Computed values

formula; symmetry; system; theory; remark; theoretical band gap [eV]; measured
Zn₃P₂O₈; P1̄, No. 2; -; HSE06 hybrid DFT; -; 5.2; -
beta-GaSe; P63/mmc; +0.5% uniaxial strain along [0001]; LDA (VWN); -; 0.8; unstrained GaSe (P63/mmc): band gap = 2.01 eV (295 K, photoluminescence peak)
CuAgBiF₈; Cm, No. 8; -2.25% uniaxial deformation along [100]; v2-sregTM; doubtful: the gap is so narrow that the bands may be crossed or inverted; 0.0; -
Cs₂PbTe₂; Ibam, No. 72; -2.4% isotropic strain within the (001) plane; B1WC; -; 2.3; -
Sc3Ni2Cd; P4/mmm; -; LAK; -; 0.0; -
TaTiNbMo₅; I4mm, No. 107; -; r2SCAN meta-GGA; -; 0.0; -
ordered MgS₀.₅Se₀.₅; Pmmn, No. 59; -; rVV10; -; 1.9; -
Hf2TiBi; Cmcm; -; SOGGA11; -; 0.0; -
Mo₂NiCuAl₄; Amm2, No. 38; -; AM05; -; 0.0; -
YInCO; P6₃mc, No. 186; -; AM05; -; 1.2; -
Fe3Al; I4/mmm; -3% biaxial strain in the (001) plane; PBEsol+DMFT; -; 0.0; unstrained Fe3Al (Fm-3m): band gap = 0 eV (metallic, no gap)
Ba₂SnTe₃; C2/c, No. 15; biaxially strained by +1.5% in the (001) plane, cell otherwise fixed; GLLB-SC; -; 3.0; -